DFT results

Task: estimate the HSE06 hybrid DFT result for Al1 As1 In3 N3 (Pmm2).
Answer: calculated VBM–CBM gap 0.0 eV

Q: What does GW (G0W0 from HSE06) give for Cs2 Mg1 Si1 Te4 (I-42m)?
A: The calculated VBM–CBM gap is 3.1 eV.

Q: What does HSE06 hybrid DFT give for Fe2 Ge1 Si1 Y1 (I4mm) (remark: doubtful: it relaxed to a cell whose proportions differ from the given one's by over 8%)?
A: The calculated VBM–CBM gap is 0.0 eV.

Task: estimate the DSH+SOC result for ordered Cs1.5K0.5AgP (Pm).
Answer: calculated VBM–CBM gap 2.0 eV

Task: estimate the DD-RSH-CAM+SOC result for I3 In1 Li2 (P-4m2) (pressure: 4 GPa).
Answer: calculated VBM–CBM gap 2.9 eV

Q: What does DD-r2SCANH+SOC give for rock salt PbSe (Fm-3m) (+0.5% equibiaxial strain in (110)) (remark: doubtful: the gap is so narrow that the bands may be crossed or inverted)?
A: The calculated VBM–CBM gap is 0.1 eV.
In experiments on unstrained PbSe (NaCl type, Fm-3m), the band gap is 0.26 eV (at L).

Task: estimate the DD-r2SCANH result for Bi1 H1 Mg1 Sr1 (P4/nmm).
Answer: calculated VBM–CBM gap 1.3 eV

Q: What does GLLB-SC give for ordered Zn2AsI0.5Br0.5 (I-4) (-0.8% equibiaxial strain in (100))?
A: The calculated VBM–CBM gap is 2.2 eV.

Task: estimate the r2SCAN+SOC result for Al1 Ba1 In1 Pd1 (R3m) (with the lattice vectors of BaPdZnIn).
Answer: calculated VBM–CBM gap 0.0 eV

Q: What does r2SCAN0+SOC give for ordered Zn0.75Cd0.25S0.25Se0.25Te0.5 (Cm)?
A: The calculated VBM–CBM gap is 2.5 eV.

Task: estimate the PBEsol+D3(BJ) result for Al1 As1 (Pa-3).
Answer: calculated VBM–CBM gap 0.4 eV
Experiment gives Al1 As1 (F-43m) a band gap of 2.16 eV (approximate).

Q: What does r2SCAN meta-GGA give for B1 Cu1 Hg1 S4 Zn1 (I-4)?
A: The calculated VBM–CBM gap is 1.0 eV.

Task: estimate the HSE06 hybrid DFT result for MgRh2Al (Fm-3m).
Answer: calculated VBM–CBM gap 0.0 eV

Task: estimate the vdW-DF-cx result for Cu1 Ta1 Ti1 (P4/nmm) (pressure: 6 GPa).
Answer: calculated VBM–CBM gap 0.0 eV

Q: What does DFT-LDA give for Ni1 P1 Ta1 (P-6m2)?
A: The calculated VBM–CBM gap is 0.0 eV.

Q: What does HSE06 hybrid DFT give for In2 La1 N4 Sc1 (C2/m) (with the lattice vectors of YScIn2N4)?
A: The calculated VBM–CBM gap is 2.6 eV.

Task: estimate the HISS result for H3 K1 Na2 (Immm).
Answer: calculated VBM–CBM gap 4.5 eV

Task: estimate the evGW0@r2SCAN result for Cu1 In1 O3 S1 Sr2 (P4/nmm).
Answer: calculated VBM–CBM gap 1.9 eV
In experiments on it, the band gap is 2.29 eV (powder, diffuse reflectance).

Q: What does HISS give for Ti4ZnCoN2 (Amm2) (+1.2% biaxial strain in the (010) plane)?
A: The calculated VBM–CBM gap is 0.0 eV.

Q: What does HSE06 hybrid DFT give for Ca1 S2 (Immm) (with the lattice vectors of BaS2)?
A: The calculated VBM–CBM gap is 1.8 eV.

Q: What does HSE12s give for zinc blende InBi?
A: The calculated VBM–CBM gap is 0.0 eV.

Q: What does DD-r2SCANH give for Ga2SeTeS (Cc)?
A: The calculated VBM–CBM gap is 2.1 eV.

Task: estimate the vdW-DF-cx result for Al1 Cl6 Sc1 (C2) (with the lattice vectors of YAlCl6).
Answer: calculated VBM–CBM gap 3.5 eV

Q: What does HSE06 hybrid DFT give for In2Ga5N6Sb (R3m)?
A: The calculated VBM–CBM gap is 0.0 eV.